crystal & symmetry & system & measured & functional & result \\
\hline
LaSc3S4 & Pm-3m & -1.5% biaxial strain in the (001) plane & - & r²SCAN & density 4.249 g/cm³; mean distance to the nearest neighbour 2.681 Å; shortest distance from S to its first shell of neighbours 2.681 Å; longest distance from S to its first shell of neighbours 2.732 Å; strain normal to the (001) plane 0.393 % \\
GaN6Sc4Y & Pmmm & - & - & HSE06 & density 5.049 g/cm³; mean distance to the nearest neighbour 2.221 Å; lattice constant a 3.189 Å; lattice constant b 4.563 Å; lattice constant c 9.549 Å; mean distance from the Ga site to its 6 nearest neighbours 2.223 Å \\
Al5PSb4 & I-4 & - & - & r²SCAN & density 3.958 g/cm³; mean distance to the nearest neighbour 2.532 Å; lattice constant a 9.530 Å; lattice constant c 6.032 Å; mean distance from the Al site to its 4 nearest neighbours 2.615 Å \\
BaGeZn & P63/mmc & - & a = 4.47, c = 9.62 Å (XRD) & r²SCAN & density 5.516 g/cm³; mean distance to the nearest neighbour 2.881 Å; lattice constant a 4.424 Å; lattice constant c 9.781 Å; mean distance from the Zn site to its 3 nearest neighbours 2.554 Å \\
SnTi5 & Cmmm & - & - & r²SCAN & density 5.569 g/cm³; mean distance to the nearest neighbour 2.847 Å; lattice constant a 4.058 Å; lattice constant b 13.18 Å; lattice constant c 3.993 Å; mean distance from the Ti site to its first shell of neighbours 3.055 Å \\
BeCd2Te3 & P3m1 & - & - & r²SCAN & density 5.513 g/cm³; mean distance to the nearest neighbour 2.644 Å; lattice constant a 4.414 Å; lattice constant c 22.01 Å; mean distance from the Be site to its 4 nearest neighbours 2.588 Å \\
CdO2Sr & P4/mmm & - & - & r²SCAN & density 6.136 g/cm³; mean distance to the nearest neighbour 2.309 Å; lattice constant a 4.332 Å; lattice constant c 3.347 Å; mean distance from the Cd site to its 4 nearest neighbours 2.166 Å \\
CaNO2Sb & Ima2 & - & - & r²SCAN & density 5.560 g/cm³; mean distance to the nearest neighbour 2.105 Å; lattice constant a 8.088 Å; lattice constant b 5.539 Å; lattice constant c 5.542 Å; mean distance from the Ca site to its 8 nearest neighbours 2.631 Å \\
O12Ti6W & R-3 & - & - & r²SCAN & density 5.620 g/cm³; mean distance to the nearest neighbour 1.979 Å; lattice constant a 9.068 Å; lattice constant c 8.253 Å; mean distance from the Ti site to its 6 nearest neighbours 2.031 Å \\
dialuminum triselenide & R-3m & - & Al2Se3 (defect wurtzite, P63mc): density = 3.91 g/cm³ & HSE06+D3 & density 4.489 g/cm³; mean distance to the nearest neighbour 2.492 Å; lattice constant a 3.649 Å; lattice constant c 28.00 Å; mean distance from the Al site to its 6 nearest neighbours 2.586 Å \\
O2PbSr & Pmc21 & - & - & r2SCAN+rVV10 & density 7.785 g/cm³; mean distance to the nearest neighbour 2.378 Å; lattice constant a 5.039 Å; lattice constant b 5.348 Å; lattice constant c 5.174 Å; mean distance from Pb to its 4 nearest neighbours 2.384 Å \\
Sc2TaNbGe2 & P-4m2 & - & - & r²SCAN & density 7.432 g/cm³; mean distance to the nearest neighbour 2.797 Å; lattice constant a 3.922 Å; lattice constant c 7.394 Å; mean distance from the Ta site to its 8 nearest neighbours 2.775 Å \\
AlAsGa4N4 & R3m & - & - & r²SCAN & density 5.545 g/cm³; mean distance to the nearest neighbour 1.993 Å; lattice constant a 3.297 Å; lattice constant c 41.68 Å; mean distance from the As site to its 4 nearest neighbours 2.332 Å \\
diantimony trioxide & P21/c & - & Sb2O3 (phase not stated): density = 5.67 g/cm³ (powder, white pigment, printed as relative density) & PBEsol & density 5.886 g/cm³; mean distance to the nearest neighbour 2.020 Å; lattice constant a 5.527 Å; lattice constant c 7.401 Å; β of the conventional cell 113.8 ° \\
BaSrZr2O6 & I-42m & - & - & r²SCAN & density 5.809 g/cm³; mean distance to the nearest neighbour 2.223 Å; lattice constant a 5.851 Å; lattice constant c 8.408 Å; mean distance from Ba to its 12 nearest neighbours 2.953 Å; mean distance from Sr to its 12 nearest neighbours 2.945 Å \\
AlGa2InS6 & Cm & - & - & HSE06 & density 3.864 g/cm³; mean distance to the nearest neighbour 2.318 Å; lattice constant a 15.87 Å; lattice constant b 3.698 Å; lattice constant c 7.096 Å; β of the conventional cell 102.2 ° \\